DFT results

SrO4Br2 (Ccce) by rVV10 → V/N 17.3 A^3/atom
AlB2-type scandium diboride, -1.6% (0001) biaxial strain by PET-OMat-S (machine-learned potential) → V/N 9.8 A^3/atom [measured: unstrained ScB2 (P6/mmm): volume 10.08 Å³/atom (diffraction)]
YIr2B2 (Fddd) by DFT-r2SCAN → mass per unit volume 11.29 g/cm³, avg. NN distance rNN 2.245 angstrom, length of lattice vector a 5.815 angstrom, b-axis lattice constant 9.287 angstrom, mean bond length between the Y site and its 24 nearest neighbours 3.347 angstrom [measured: a = 5.751, b = 9.247, c = 10.832 Å (diffraction, on the paper's own axes)]
Ag3CuIn2 (Pm) by BLYP (remark: doubtful) → electronic DOS in a window of about ±0.4 eV centered on the Fermi energy 0.254 states/eV per atom
Zr2N (R-3m) by PET-OMAD-S (machine-learned potential) (remark: without LO-TO splitting) → ω_max(Γ) 541 cm^-1
MgVGe (P4/nmm), at 4 GPa by PET-MAD-S 1.6 (machine-learned potential) → frequency of the lowest Γ-point optical mode (negative values denote imaginary frequencies) 134.9 cm^-1
LuMgNO (P4/mmm) by DFT-r2SCAN → mass per unit volume 8.018 g/cm³, avg. NN distance rNN 2.232 angstrom, length of lattice vector a 3.261 angstrom, c-axis lattice parameter 4.464 angstrom, mean bond length between the Mg site and its 6 nearest neighbours 2.281 angstrom
CuInGeS4 (I-4), +1% (100) biaxial strain by DFT-r2SCAN → elastic strain energy 0.938 meV atom⁻¹, ⟨σ∥⟩ (tension positive) 0.662 GPa
InAl2As2Sb (Imm2) by DFT-HSE06 → length of lattice vector a 4.209 angstrom, b-axis lattice constant 4.236 angstrom, c-axis lattice parameter 17.93 angstrom, mass per unit volume 4.574 g/cm³, avg. NN distance rNN 2.545 angstrom, average distance between As and its 4 nearest neighbours 2.536 angstrom
ordered In0.25Al0.75P0.5As0.5 (R3m), +1% (0001) biaxial strain by DFT-r2SCAN → frequency of the lowest Γ-point optical mode (negative values denote imaginary frequencies) 55.13 cm^-1, direction-averaged optical dielectric constant 8.362, orientationally averaged refractive index in the long-wavelength limit 2.892, birefringence Δn (ne − no) 0.001
ordered Ga0.125Al0.875N (Cmmm), +2% (001) biaxial strain by DD-RSH-CAM → calculated lowest direct band-gap energy E_dir 5.404 eV
ordered In0.4Ga0.2Al0.4N (I-4m2) by PET-OMAD-S+D3(BJ) (machine-learned potential) → E_f -0.73 eV per atom
beta-tin, ε_[001] = -1%, uniaxial by DFT-HSE06 → electronic DOS in a window of about ±0.2 eV centered on the Fermi energy 0.414 states/eV per atom, mean Fermi velocity ⟨vF⟩ 14.46 10⁵ m/s, elastic strain energy 0.577 meV atom⁻¹, uniaxial stress (+ tensile, − compressive) -0.924 GPa
Ba2SrB2O6 (C2/m) by DFT-PBEsol (remark: without LO-TO splitting) → ω_max(Γ) 1219 cm^-1
Zn2SnTe4 (I-4) by SevenNet-l3i5+D3(BJ) (machine-learned potential) → modulus of rigidity (Hill average) 16.06 GPa, VRH-averaged elastic modulus E 42.24 GPa, second-order elastic constant C11 49.71 GPa, second-order elastic constant C12 31.64 GPa, second-order elastic constant C13 32.14 GPa, second-order elastic constant C33 50.76 GPa
Mo2C (P-3m1) by DFT-PBEsol → electronic DOS in a window of about ±0.2 eV centered on the Fermi energy 0.472 states/eV per atom, mean Fermi velocity ⟨vF⟩ 6.392 10⁵ m/s